DFT results

Crystal  Space group  Theory  Result  measured
Fe₂O₃  #8  DFT-r2SCAN  max. atomic moment 3.79 Bohr magnetons; magnetisation μ0M 0.53 T; lowest energy among non-FM spin configurations, referenced to FM -369 meV per magnetic atom  Fe2O3 (α, R-3c): ordered moment 4.9 μB (for Fe); Fe2O3 (γ (maghemite)): saturation magnetisation 0.503 T (bulk)
Ba2HfSnO6  R-3m  DFT-r2SCAN  mass density 7.74 g cm⁻³; energy above the convex hull of competing phases 8 meV/atom; cohesive energy of the solid 6.14 eV atom⁻¹  -
Mn3FeH  P4/mmm  DFT-r2SCAN  heat of formation 0.03 eV atom⁻¹  -
Ta₃Na₂Se₉  #44  DFT-r2SCAN  mass density 5.89 g cm⁻³; cohesive energy of the solid 4.38 eV atom⁻¹; density of states at the Fermi level 0.17 per eV per atom  -
KCuCl3  C2/m  r²SCAN+rVV10  volume per atom 26.8 Å³ per atom  KCuCl3 (P21/c): volume 24.06 Å³/atom (diffraction)
TaPt  Pmma  DFT-PBE  shear modulus of elasticity 102.5 GPa; Young's modulus (Y) 270 GPa  -
Mn₂Se₂O₇  #5  DFT-HSE06  theoretical band-gap energy 3.06 eV  -
NaCsTe  #129  DFT-PBE  theoretical minimum direct energy gap 2.05 eV  -
Zn₂AuAg  #225  DFT-PBE  magnetic moment per atom 0.00 μB per atom  -
Ga₂Pd₆Ge  #189  DFT-PBE  mass density 10.17 g cm⁻³; cohesive energy of the solid 4.04 eV atom⁻¹; density of states at the Fermi level 0.38 per eV per atom  -
SnCa₃Cs₂Sb₄  #132  DFT-PBE  volume per atom 43.2 Å³ per atom  -
Li2ZrCl6  P-31m  DFT-r2SCAN  volume per atom 21.9 Å³ per atom  -